r2SCAN gives Al2O(P2O7) [#44] an electronic part of the relative permittivity at the r²SCAN level of 1.86. When Al2O(P2O7) (P3221) is measured, the electronic permittivity is 2.35 (along c, optical value quoted from Weber's handbook). r2SCAN predicts that LuOF [#14] has an electronic part of the relative permittivity at the r²SCAN level of 3.14.